Calculated properties

Formula, Symmetry, System, Functional, Result, expt.
ordered WSe0.25Te1.75, "Pm, No. 6", +0.8% uniaxial strain along [100], HSE06@PBE, calculated lowest direct bandgap 1.186 eV, -
KH2PO3Te, Cm, -, GW (G0W0 from PBE), calculated lowest direct bandgap 5.447 eV, -
hafnium silicate, "Cmmm, No. 65", -, PBEsol, calculated lowest direct bandgap 1.795 eV, -
Zn3Hg2S4Te, "Imm2, No. 44", +1.6% biaxial strain in the (001) plane, HSE06, calculated lowest direct bandgap 0.930 eV, -
BaAl4O7, "C2/c, No. 15", -, HSE12s, calculated lowest direct bandgap 5.739 eV, -
SrAsH, "R3m, No. 160", +1.5% biaxial strain in the (0001) plane, B1WC, calculated lowest direct bandgap 2.339 eV; median of the optical transition energies 5.347 eV, -
AlO2, "P-1, No. 2", -, rev-vdW-DF2, calculated lowest direct bandgap 2.349 eV, -
Hf2PtS2Se4, Cm, +2% uniaxial strain along [001], GW (G0W0 from PBEsol), calculated lowest direct bandgap 1.604 eV, -
CH3I, "P2_1/c, No. 14", -, LDA, calculated lowest direct bandgap 3.174 eV, -
Sn3Mg2Se2Te3, "Immm, No. 71", "+1.5% biaxial strain in the (001) plane, other dimensions held", OFR2, calculated lowest direct bandgap 0.619 eV, -
magnesium aluminate spinel, "Fd-3m, No. 227", -0.75% uniaxial strain along [111], PBEsol, calculated lowest direct bandgap 5.220 eV, -
SrN6, "P2_1/m, No. 11", "+1.5% uniaxial strain along [100], other dimensions held", PBEsol, calculated lowest direct bandgap 3.854 eV, -
C10H12N2O8S2, P-1, -2% biaxial strain in the (001) plane, r²SCANh, calculated lowest direct bandgap 4.762 eV, -
Mg2ZrHfN4, "P2/m, No. 10", -, PBE0, calculated lowest direct bandgap 2.790 eV, -
CdZnSeTe, "Pmm2, No. 25", -, HSE06, calculated lowest direct bandgap 1.535 eV, -
MgCd4STe4, "I-4m2, No. 119", -, r²SCAN, calculated lowest direct bandgap 1.380 eV, -
ScAgHfS4, "Imma, No. 74", on the lattice of ScAgHfSe4, revPBE0, calculated lowest direct bandgap 2.707 eV, -
Pb4Sn4S2Te5Se, P2/m, -, HSE06, calculated lowest direct bandgap 0.359 eV, -
Sr3Mg2P4, "C2/m, No. 12", -1% biaxial strain in the (100) plane, HSE06, calculated lowest direct bandgap 0.523 eV, -
barium aluminum niobate, "Fm-3m, No. 225", -1% biaxial strain in the (111) plane, LAK, calculated lowest direct bandgap 3.700 eV, -
HSbS2, "C2/m, No. 12", -, ωB97X, calculated lowest direct bandgap 6.732 eV; median of the optical transition energies 9.729 eV, -
PbZrSi2O7, "C2, No. 5", on the lattice of CaZrSi2O7, optB86b-vdW, calculated lowest direct bandgap 3.801 eV, -
gamma-tellurium dioxide, -, -, HSE06, calculated lowest direct bandgap 4.583 eV; harmonic mean of the directional hole effective masses 3.126 m₀, "TeO2 (alpha-TeO2 (paratellurite), P41212): smallest direct gap = 3.79 eV (powder, diffuse reflectance spectroscopy)"
TiGeO4, "Cmmm, No. 65", on the lattice of SnGeO4, SCAN, calculated lowest direct bandgap 1.309 eV, -
BaBi2Sc2O7, "R32, No. 155", -, HSE06, calculated lowest direct bandgap 5.021 eV, -
Tl2CdTe2, P21/m, -, N12-SX, calculated lowest direct bandgap 0.500 eV, -
KCdBiBr6, "P312, No. 149", -, TM, calculated lowest direct bandgap 3.561 eV, -
KHSeO3, P-1, -, TM, calculated lowest direct bandgap 4.573 eV, -
La2GeBr2, "P-3m1, No. 164", +2.25% shear strain between [1-100] and [11-20], TPSSh, calculated lowest direct bandgap 0.742 eV, -
BaPb2Te3, "P-3m1, No. 164", -, HSE06, calculated lowest direct bandgap 1.792 eV; median of the optical transition energies 3.558 eV, -
C4H6N6O3, C2/c, -, PBE0, calculated lowest direct bandgap 4.201 eV, -
C4H12Ge, Pnma, on the lattice of C4H12Si, HISS, calculated lowest direct bandgap 7.587 eV; harmonic mean of the directional hole effective masses 2.202 m₀, -